Simulation summary

PET-MAD-S 1.6 (machine-learned potential) predicts that the Sc_Zr defect (site 1 of 2) in ordered Hf0.5Zr0.375Ti0.125 (Pmn21, #31) (1 in 12) has a substitution energy of -0.02 eV. r2SCAN meta-GGA predicts that Br substituting for O (site 2 of 4) in alpha-Cu3V2O8 (P-1) (1 in 16) has a substitution energy of 2.22 eV. r2SCAN+D3(BJ)-ATM gives Sn5AgSb4 (Fmmm, #69) a density of states within about 0.4 eV of the Fermi level of 0.453 states/eV per atom. HSE06 hybrid DFT gives the (100) face of ZnHgMgS3 (Imm2, #44) (7.9 Å film) a calculated band gap of 2.52 eV. r2SCAN meta-GGA gives the Hg_Al defect in Al2InSc3N6 (Pmmm, #47) (1 in 8) (remark: doubtful: the moment doesn't fit the electron count, so bands are partly filled on this k-mesh) a net spin moment of the cell of 0.557 μB and a largest spin moment on one atom of 0.098 μB. r2SCAN+D3(BJ) predicts that Ge3As2P (C2/m) has a hole mass (harmonic mean over directions) of 0.321 m_e. r2SCAN meta-GGA predicts that the (001) face of Sn4Zn (Ccce, #68) (9.8 Å film) has a surface energy of 0.36 J/m². DFT (PBEsol) gives the O_Cl defect (next to 1 Mg and 2 Mn) in a sheet of MnMg2Cl6 (1 in 18) a substitution energy of -0.17 eV. r2SCAN meta-GGA predicts that the neutral Al_i defect in Al2Zn13 (R-3m, #166) (30-atom cell, Al-rich) has a defect formation energy of 0.55 eV. DFT (PBEsol) gives the neutral V_Zn defect in AlZn2Pd3Zr3 (Amm2, #38) (27-atom cell) (remark: doubtful: it relaxed to a cell whose proportions differ from the given one's by over 8%) a density of states within about 0.4 eV of the Fermi level of 0.701 states/eV per atom. PBEsol+D3 predicts that a neutral S vacancy (next to 1 Cd, 2 Hg and 1 Zn) in Cd2HgZnS4 (P1) (32-atom cell, from the pure elements) (remark: doubtful: it includes the strain energy of another functional's geometry) has a defect formation energy of 3.29 eV. HISS+SOC gives the (010) face of LiSbS (P21/m, #11) (10.9 Å film) (remark: doubtful) a work function of 4.37 eV. r2SCAN+D3(BJ)-ATM gives the (110) surface of PdAu2Sn4 (C2/m) (3.9 Å film) a work function of 4.44 eV. In the lab, TiNbCN (alloy, Fm-3m) shows a Poisson's ratio of 0.22 (sound velocity). DFT (PBEsol) gives TiNbCN (I41md) an elastic constant C33 of 616.3 GPa, an elastic constant C44 of 168.0 GPa, a Poisson's ratio (Hill average) of 0.224, a longitudinal speed of sound in a polycrystal of 9.201 km/s, a transverse speed of sound in a polycrystal of 5.486 km/s and an elastic Debye temperature of 833.1 K. r2SCAN meta-GGA predicts that As substituting for Ge in Co4Ga3Ge (R3) (1 in 4) (remark: doubtful: two programs disagree under PBEsol) has a net spin moment of the cell of 11.98 μB. r2SCAN+D3(BJ)-ATM predicts that the Sr_Lu defect in CuLuO2 (P63/mmc, #194) (1 in 8) has a net spin moment of the cell of 1 μB and a largest spin moment on one atom of 0.121 μB. PET-OMat-S (machine-learned potential) predicts that the neutral V_P defect in NiHfP (Pnma, #62) (24-atom cell, from the pure elements) has a defect formation energy of 3.31 eV. HSE06 hybrid DFT predicts that Pb3Se2Te (P2/m, #10) has a calculated widest gap near the Fermi level of 0.635 eV and a calculated gap between filled and empty levels of 0.635 eV. DD-RSH-CAM predicts that Mg2Ba2Sb2O (P63/mmc, #194) has a calculated widest gap near the Fermi level of 1.428 eV and a calculated gap between filled and empty levels of 1.428 eV. HSE06 hybrid DFT gives the neutral v_O defect in RbH4VO2F4 (C2/c, #15) (24-atom cell, from the pure elements) (remark: doubtful: it includes the strain energy of another functional's geometry) a defect formation energy of 3.94 eV. DFT (PBEsol) predicts that ZnMg6O7 (I4/mmm, #139) has a static permittivity of 11.4. HSEsol gives Cu substituting for Nb in 1T-NbS2 (P-3m1) (1 in 9) a density of states within about 0.4 eV of the Fermi level of 0.335 states/eV per atom. MS1 predicts that Ti2LaBaO6 (P4/mmm, #123) has a calculated band gap of 0.00 eV. DFT (PBEsol) predicts that SrCaO2 (I41/amd) has a volume of 15.3 Å³ per atom.